Computed values

cubic perovskite BaRuO₃ (Pm3̄m), at 6 GPa
functional: optB86b-vdW
density of states within about 0.2 eV of the Fermi energy: 0.691 states/eV per atom
spin polarization near the Fermi level: 1.20 %
highest spin moment of any atom: 0.731 μ_B

Hf₂V₂Si₃Ge (Pm)
functional: PBE
density of states within about 0.2 eV of the Fermi energy: 0.677 states/eV per atom

Ag₃Pd₃Sb₂ (I4̄m2)
functional: revTPSS
density of states within about 0.2 eV of the Fermi energy: 0.478 states/eV per atom

TiMoN2 (P-3m1)
functional: r2SCAN
remark: doubtful
density of states within about 0.2 eV of the Fermi energy: 0.294 states/eV per atom

Li₂InN (Cmcm)
functional: PBE
density of states within about 0.2 eV of the Fermi energy: 0.246 states/eV per atom

rhombohedral Sb
functional: PBE+D3
remark: doubtful
density of states within about 0.2 eV of the Fermi energy: 0.060 states/eV per atom
energy relative to the Pm3̄m phase: -63.59 meV per atom

TlInBi₂ (P4/mmm)
functional: r2SCAN
density of states within about 0.2 eV of the Fermi energy: 0.548 states/eV per atom

Sr2ZrRuO6 (I4/m), +3.6% uniaxial strain along [100], other dimensions held
functional: PBEsol
density of states within about 0.2 eV of the Fermi energy: 0.266 states/eV per atom
spin polarization near the Fermi level: -94.37 %
highest spin moment of any atom: 1.067 μ_B
ΔE vs. the undeformed cell: 12.55 meV per atom
σ_uniaxial (tensile > 0): 8.709 GPa

BaCoS₂ (P4/nmm)
functional: PBE
density of states within about 0.2 eV of the Fermi energy: 0.685 states/eV per atom
spin polarization near the Fermi level: -9.14 %
highest spin moment of any atom: 0.158 μ_B
experimental value: ordered moment = 3 μB (for Co, roughly, by neutron diffraction, on a powder)

Ag3Cu2NiSn2 (Amm2), -2.25% biaxial strain in the (010) plane, other dimensions held
functional: r2SCAN
density of states within about 0.2 eV of the Fermi energy: 0.376 states/eV per atom

L12 Ni3Fe (Pm-3m)
functional: LDA
density of states within about 0.2 eV of the Fermi energy: 0.850 states/eV per atom
⟨vF⟩: 2.850 10⁵ m/s
spin polarization near the Fermi level: -61.77 %
highest spin moment of any atom: 2.801 μ_B
experimental value: ordered moment = 2.99 μB (Cu3Au type, for Fe, ordered state)

B2 RuTa
functional: PBEsol
density of states within about 0.2 eV of the Fermi energy: 1.493 states/eV per atom
⟨vF⟩: 3.483 10⁵ m/s

TiSSe, sheet
functional: r2SCAN
density of states within about 0.2 eV of the Fermi energy: 0.124 states/eV per atom

MnP-type PdSi (Pnma)
functional: SCAN
density of states within about 0.2 eV of the Fermi energy: 0.269 states/eV per atom

TiMoRe₂ (Fm3̄m), -1% biaxial strain in the (110) plane
functional: PBEsol
density of states within about 0.2 eV of the Fermi energy: 0.393 states/eV per atom
⟨vF⟩: 4.195 10⁵ m/s
ΔE vs. the undeformed cell: 5.245 meV per atom
mean biaxial stress (tension positive): -5.535 GPa

Sn2Si3C4Ge (R3m), -0.5% biaxial strain in the (0001) plane
functional: LDA
density of states within about 0.2 eV of the Fermi energy: 0.101 states/eV per atom
ΔE vs. the undeformed cell: 0.783 meV per atom
mean biaxial stress (tension positive): -1.764 GPa

NbWO₅ (Amm2), +2.4% biaxial strain in the (001) plane
functional: PBEsol
density of states within about 0.2 eV of the Fermi energy: 0.451 states/eV per atom
ΔE vs. the undeformed cell: 21.90 meV per atom
mean biaxial stress (tension positive): 10.78 GPa

MoCu₂Al (F4̄3m)
functional: RPBE
density of states within about 0.2 eV of the Fermi energy: 0.752 states/eV per atom
⟨vF⟩: 2.975 10⁵ m/s
spin polarization near the Fermi level: 10.46 %
highest spin moment of any atom: 1.327 μ_B

SiC (R3m), at 3 GPa
functional: GFN1-xTB (tight binding)
density of states within about 0.2 eV of the Fermi energy: 0.145 states/eV per atom

B20 NiSi (P213), +3% uniaxial strain along [110]
functional: LDA (VWN)
density of states within about 0.2 eV of the Fermi energy: 0.327 states/eV per atom

VSe₂, 2D sheet, +0.8% biaxial strain in its plane
functional: PBE
remark: not the ground state; doubtful
density of states within about 0.2 eV of the Fermi energy: 0.493 states/eV per atom
highest spin moment of any atom: 0.691 μ_B

HfZr₂Ti₂N₅ (R3m)
functional: r2SCAN
density of states within about 0.2 eV of the Fermi energy: 0.357 states/eV per atom

LaRu₂P₂ (I4/mmm), +2.4% biaxial strain in the (110) plane, other dimensions held
functional: WC
density of states within about 0.2 eV of the Fermi energy: 0.517 states/eV per atom
ΔE vs. the undeformed cell: 17.99 meV per atom
mean biaxial stress (tension positive): 6.524 GPa

NbMoS₄ (P6̄m2)
functional: r2SCAN
density of states within about 0.2 eV of the Fermi energy: 0.440 states/eV per atom